Calculated properties

Within DFT-r2SCAN, Ta4C2SiGe [P-6m2] is found to have a cell volume per atom of 14 A^3/atom.
ZrTiS4Br4 [C2, No. 5] was studied in r2SCAN+D3(BJ)-ATM, where its cell volume per atom equals 26 A^3/atom.
Within PET-OMat-S (machine-learned potential), TiW3CN3 [Pmm2] is found to have a cell volume per atom of 10 A^3/atom.
Ir4Ga3Si (iridium gallium silicide) [P4/mmm, No. 123] was studied in DFT-r2SCAN, where its cell volume per atom equals 14 A^3/atom.
Within DFT-r2SCAN, Pd9Mg2Zn [P-3m1] is found to have a cell volume per atom of 15 A^3/atom.
cesium hexafluoroaurate (CsAuF6) [R-3m, No. 166] ((0001) in-plane biaxial strain of -1%) was studied in PBE0-1/3+SOC, where its cell volume per atom equals 19 A^3/atom.
Experiment gives SrSi2 (P4332) a volume of 23.26 Å³/atom (diffraction). Within DFT-PBEsol, strontium disilicide (SrSi2) [R-3m, No. 166] is found to have a cell volume per atom of 23 A^3/atom.
Within EAM (force field), intermetallic PtAg3 [Pm-3m, No. 221] (P = 4 GPa) is found to have a cell volume per atom of 16 A^3/atom.
intermetallic MgLaNi2Ga2 [C2/m, No. 12] was studied in vdW-DF3-opt2, where its cell volume per atom equals 18 A^3/atom.
Within DFT-HSE06, MgRuSi2O6 [C2/m] is found to have a cell volume per atom of 11 A^3/atom.
Within DFT (LDA), CaMg2H6 (calcium magnesium hydride) [P4/mmm, No. 123] ((110) in-plane biaxial strain of +2.4%) is found to have a cell volume per atom of 12 A^3/atom.
Within rMS-RPBEl, intermetallic Au2Cu2In [C2/m, No. 12] is found to have a cell volume per atom of 16 A^3/atom.
Within MACE-MPA-0 (machine-learned potential), intermetallic LiHfPtAl [F-43m, No. 216] is found to have a cell volume per atom of 16 A^3/atom.
La4Se3OAt4 [Cm, No. 8] was studied in rVV10, where its cell volume per atom equals 37 A^3/atom.
Within DFT (LDA), 2H-tungsten telluride [P63/mmc, No. 194] ((0001) in-plane biaxial strain of +1.6%) is found to have a cell volume per atom of 25 A^3/atom.
MgYSn2 [P4/mmm] was studied in r2SCAN-L, where its cell volume per atom equals 25 A^3/atom.
Within vdW-DF-cx, MgY2O4 (magnesium yttrium oxide) [Cmcm, No. 63] is found to have a cell volume per atom of 13 A^3/atom.
Measurements on TaPt3 (Pmmn) find a volume of 15.39 Å³/atom (diffraction). Within MS-PBEl, intermetallic TaPt3 [P4/mmm, No. 123] is found to have a cell volume per atom of 15 A^3/atom.
Within PET-MAD-S 1.6 (machine-learned potential), GaBAsSb [P3m1, No. 156] is found to have a cell volume per atom of 21 A^3/atom.
Within TM, intermetallic LaIr3Pt2 [P6/mmm, No. 191] is found to have a cell volume per atom of 18 A^3/atom.
GeSiCSn [Cc, No. 9] (P = 5 GPa) was studied in DFT-HSE06, where its cell volume per atom equals 17 A^3/atom.
Within DFT-PBEsol, Cs2Na3LiAsP [Pm, No. 6] is found to have a cell volume per atom of 30 A^3/atom.
intermetallic Mn2Au3Cu [P4/mmm, No. 123] was studied in BEEF-vdW, where its cell volume per atom equals 17 A^3/atom.
intermetallic HfTi2V6Mn3 [Immm, No. 71] ((001) in-plane biaxial strain of -2.4%) was studied in PET-OMat-S (machine-learned potential), where its cell volume per atom equals 13 A^3/atom.
Measurements on unstrained MoP (P-6m2) find a volume of 14.35 Å³/atom (diffraction). WC-type molybdenum phosphide (uniaxial [1-100] strain of +1.6%) was studied in rVV10, where its cell volume per atom equals 15 A^3/atom.
Within HISS, Sr4As2BrI [R-3m, No. 166] is found to have a cell volume per atom of 35 A^3/atom.
Ga2In2As2PSb [P2] was studied in r2SCAN+SOC, where its cell volume per atom equals 26 A^3/atom.
Ca6SnO8 (calcium tin oxide) [Fm-3m, No. 225] was studied in DFT-HSE06, where its cell volume per atom equals 14 A^3/atom.
SrYSn4 [I-4m2] was studied in r2SCAN+SOC, where its cell volume per atom equals 31 A^3/atom.
MgSc2N (magnesium scandium nitride) [R-3m, No. 166] was studied in vdW-DF3-opt1, where its cell volume per atom equals 17 A^3/atom.
Measurements on YGa (Cmcm) find a volume of 23.79 Å³/atom (diffraction). intermetallic YGa [Cmcm, No. 63] was studied in DFT-PBEsol (remark: doubtful: it relaxed to a cell whose proportions differ from the given one's by over 8%), where its cell volume per atom equals 23 A^3/atom.
MgPdTe (magnesium palladium telluride) [F-43m, No. 216] was studied in PET-OMat-S (machine-learned potential), where its cell volume per atom equals 22 A^3/atom.